DFT results

crystal; symmetry; case; method; remark; result; experimental value
monoclinic barium pyroarsenate; C2/m; -; DFT-r2SCAN; -; "lattice constant a 7.734 Å; lattice constant b 10.39 Å; lattice constant c 5.118 Å; density 4.394 g/cm³; mean distance to the nearest neighbour 1.864 Å; β of the conventional cell 99.46 °"; -
trigonal CaZrSeO6; P312; -; DFT-HSE06; -; "lattice constant a 5.199 Å; lattice constant c 4.959 Å; density 4.380 g/cm³; mean distance to the nearest neighbour 1.897 Å; shortest distance from O to its first shell of neighbours 1.795 Å; longest distance from O to its first shell of neighbours 1.795 Å"; -
tetragonal Fe4Co2PdNi; P4mm; at 4 GPa; DFT-PBEsol; -; "lattice constant a 2.652 Å; lattice constant c 12.87 Å; density 9.292 g/cm³; mean distance to the nearest neighbour 2.441 Å; shortest distance from Fe to its first shell of neighbours 2.373 Å; longest distance from Fe to its first shell of neighbours 3.004 Å"; -
U2Ni3Al; P63/mmc; +0.8% uniaxial strain along [11-20]; DFT-PBEsol; -; "lattice constant a 5.143 Å; lattice constant c 7.610 Å; density 12.87 g/cm³; mean distance to the nearest neighbour 2.506 Å; shortest distance from U to its first shell of neighbours 2.627 Å; longest distance from U to its first shell of neighbours 3.219 Å"; -
TiIr; P4/mmm; -2.4% uniaxial strain along [001]; DFT-r2SCAN; -; "lattice constant a 2.945 Å; lattice constant c 3.405 Å; density 13.50 g/cm³; mean distance to the nearest neighbour 2.690 Å; shortest distance from Ir to its first shell of neighbours 2.690 Å; longest distance from Ir to its first shell of neighbours 2.945 Å"; unstrained TiIr (P4/mmm): a = 2.948, c = 3.499 Å (diffraction)
monoclinic Pb2CdSnSe2S2; Pm; -; DFT-PBEsol; -; "lattice constant a 7.200 Å; lattice constant b 4.138 Å; lattice constant c 20.05 Å; density 7.233 g/cm³; mean distance to the nearest neighbour 2.859 Å; β of the conventional cell 90.17 °"; -
orthorhombic ordered In0.5Ga0.5Te; I222; at 2 GPa; DFT-r2SCAN; -; "lattice constant a 6.892 Å; lattice constant b 8.152 Å; lattice constant c 8.221 Å; density 6.323 g/cm³; mean distance to the nearest neighbour 2.855 Å; shortest distance from Ga to its first shell of neighbours 2.648 Å"; -
orthorhombic Ir4CuAl3; Pmmm; at 1.5 GPa; DFT-PBEsol; -; "lattice constant a 2.972 Å; lattice constant b 4.199 Å; lattice constant c 8.413 Å; density 14.45 g/cm³; mean distance to the nearest neighbour 2.554 Å; mean distance from the Ir site to its first shell of neighbours 2.635 Å"; -
orthorhombic InSnBi; Pnma; under biaxial strain of +0.5% in the (010) plane; DFT-r2SCAN; -; "lattice constant a 9.717 Å; lattice constant b 3.265 Å; lattice constant c 11.21 Å; density 8.267 g/cm³; mean distance to the nearest neighbour 3.189 Å; shortest distance from Bi to its first shell of neighbours 3.151 Å"; -
C40 tantalum disilicide; P6_422; -; DFT-r2SCAN; -; "lattice constant a 4.783 Å; lattice constant c 6.555 Å; density 9.094 g/cm³; mean distance to the nearest neighbour 2.567 Å"; a = 4.782, c = 6.565 Å (CrSi2 type), density = 9.1 g/cm³ (ceramic, 298 K)
monoclinic C7H5IO2; P2_1; at 1.5 GPa; r2SCAN+D3(BJ); -; "lattice constant a 3.849 Å; lattice constant b 5.766 Å; lattice constant c 14.46 Å; density 2.566 g/cm³; mean distance to the nearest neighbour 1.199 Å; shortest distance from H to its first shell of neighbours 1.007 Å"; -
LiAgCu4Ga2S8; Amm2; at 15 GPa; DFT-r2SCAN; doubtful; "lattice constant a 7.567 Å; lattice constant b 7.604 Å; lattice constant c 8.999 Å"; -
In4TeSeS2; P1; -; HSE06+D3; -; "lattice constant a 8.024 Å; lattice constant b 8.029 Å; lattice constant c 9.107 Å; density 4.984 g/cm³; mean distance to the nearest neighbour 2.586 Å"; -
monoclinic C13H11Br2N2Sb; Cm; under biaxial strain of -0.8% in the (001) plane; DFT-r2SCAN; -; "lattice constant a 7.950 Å; lattice constant b 16.45 Å; lattice constant c 5.802 Å; density 2.105 g/cm³; mean distance to the nearest neighbour 1.292 Å; shortest distance from Br to its first shell of neighbours 2.737 Å"; C13H11Br2N2Sb (Cm): a = 7.781, b = 16.546, c = 5.573 Å (single crystal, 120 K, single-crystal X-ray diffraction, on the paper's own axes)
monoclinic ScBr2I; C2/m; under biaxial strain of +1.2% in the (001) plane; HSE06+D3; -; "lattice constant a 6.848 Å; lattice constant b 12.41 Å; lattice constant c 6.948 Å; density 3.886 g/cm³; mean distance to the nearest neighbour 2.715 Å; shortest distance from I to its first shell of neighbours 2.887 Å"; -
body-centered tetragonal indium; -; -; DFT-r2SCAN; -; "lattice constant a 3.241 Å; lattice constant c 5.007 Å; density 7.249 g/cm³; mean distance to the nearest neighbour 3.241 Å; shortest distance from In to its first shell of neighbours 3.241 Å; longest distance from In to its first shell of neighbours 3.394 Å"; a = 3.253, c = 4.947 Å (In type, tI2, 298 K), density = 7.31 g/cm³ (face-centred tetragonal, 293 K)
orthorhombic Mn4Cu3Al; Immm; at 3 GPa; DFT-r2SCAN; -; "lattice constant a 3.961 Å; lattice constant b 4.016 Å; lattice constant c 11.22 Å; density 8.135 g/cm³; mean distance to the nearest neighbour 2.340 Å; shortest distance from Mn to its first shell of neighbours 2.278 Å"; -
triclinic C2Cl16Si6; P-1; at 3 GPa; HSE06+D3; -; "lattice constant a 8.154 Å; lattice constant b 8.540 Å; lattice constant c 8.688 Å; density 2.441 g/cm³; mean distance to the nearest neighbour 1.971 Å; shortest distance from Si to its first shell of neighbours 1.884 Å"; -
Hf3Fe2Ni; P4/mmm; -; DFT-r2SCAN; -; "lattice constant a 3.114 Å; lattice constant c 9.542 Å; density 12.67 g/cm³; mean distance to the nearest neighbour 2.710 Å"; -
tetragonal Cs2AgCuBr6; I4/mmm; under biaxial strain of +1% in the (001) plane; DFT-r2SCAN; -; "lattice constant a 7.576 Å; lattice constant c 11.34 Å; density 4.677 g/cm³; mean distance to the nearest neighbour 2.712 Å; shortest distance from Cs to its first shell of neighbours 3.801 Å; longest distance from Cs to its first shell of neighbours 3.911 Å"; -
tetragonal NpRh2Si2; I4/mmm; -; DFT-PBEsol; -; "lattice constant a 3.974 Å; lattice constant c 10.08 Å; density 10.41 g/cm³; mean distance to the nearest neighbour 2.518 Å"; -
CuCr2S4; Fd-3m; started as I41/amd; DFT-PBEsol; -; "lattice constant a 9.684 Å; density 4.327 g/cm³; mean distance to the nearest neighbour 2.259 Å; shortest distance from Cu to another atom 2.223 Å"; a = 9.82 Å (spinel)
trigonal TiNb3S4Se4; P3m1; -; r2SCAN+D3(BJ); -; "lattice constant a 3.404 Å; lattice constant c 25.07 Å; density 5.088 g/cm³; mean distance to the nearest neighbour 2.507 Å; shortest distance from Ti to its first shell of neighbours 2.420 Å; longest distance from Ti to its first shell of neighbours 2.578 Å"; -
hexagonal molybdenum mononitride; P6_3/mmc; under biaxial strain of -1% in the (11-20) plane; DFT-r2SCAN; -; "lattice constant a 2.830 Å; lattice constant c 11.28 Å; density 9.260 g/cm³; mean distance to the nearest neighbour 2.140 Å; shortest distance from Mo to its first shell of neighbours 2.122 Å; longest distance from Mo to its first shell of neighbours 2.199 Å"; unstrained MoN (phase not stated): density = 9180 kg/m³
trigonal ordered Sn0.8Ge0.2S0.8Se1.2; P3m1; +2.4% strain applied along the [0001] axis; HSE06+D3; -; "lattice constant a 3.697 Å; lattice constant c 31.82 Å; density 5.066 g/cm³; mean distance to the nearest neighbour 2.602 Å; shortest distance from Se to its first shell of neighbours 2.570 Å; longest distance from Se to its first shell of neighbours 2.670 Å"; -
tetragonal Hf4MnFe3; P4/mmm; at 4 GPa; DFT-r2SCAN; -; "lattice constant a 3.103 Å; lattice constant c 12.46 Å; density 12.96 g/cm³; mean distance to the nearest neighbour 2.680 Å; shortest distance from Hf to its first shell of neighbours 2.668 Å; longest distance from Hf to its first shell of neighbours 2.713 Å"; -
monoclinic PtPdSi2; P2_1/m; -; DFT-r2SCAN; -; "lattice constant a 5.580 Å; lattice constant b 3.560 Å; lattice constant c 6.024 Å; density 9.927 g/cm³; mean distance to the nearest neighbour 2.427 Å; β of the conventional cell 90.19 °"; -
Zr2VCo2Cu; C2/m; -; DFT-r2SCAN; -; "lattice constant a 8.170 Å; lattice constant b 5.084 Å; lattice constant c 5.067 Å; density 7.926 g/cm³; mean distance to the nearest neighbour 2.550 Å"; -
monoclinic tritin tetroxide; P2_1/c; -; r2SCAN+rVV10; -; "lattice constant a 8.145 Å; lattice constant b 4.843 Å; lattice constant c 5.750 Å; density 6.173 g/cm³; mean distance to the nearest neighbour 2.065 Å; β of the conventional cell 94.88 °"; -
orthorhombic MgAg2GeTe4; Fmm2; -; DFT-HSE06; -; "lattice constant a 8.953 Å; lattice constant b 8.958 Å; lattice constant c 12.79 Å; density 5.329 g/cm³; mean distance to the nearest neighbour 2.682 Å"; -
orthorhombic MnRu3Co2; Amm2; -; DFT-r2SCAN; -; "lattice constant a 4.086 Å; lattice constant b 2.615 Å; lattice constant c 13.43 Å; density 11.02 g/cm³; mean distance to the nearest neighbour 2.511 Å"; -
tetragonal Cd3SnSe4; I-42m; -; DFT-r2SCAN; -; "lattice constant a 6.303 Å; lattice constant c 12.52 Å; density 5.154 g/cm³; mean distance to the nearest neighbour 2.695 Å"; -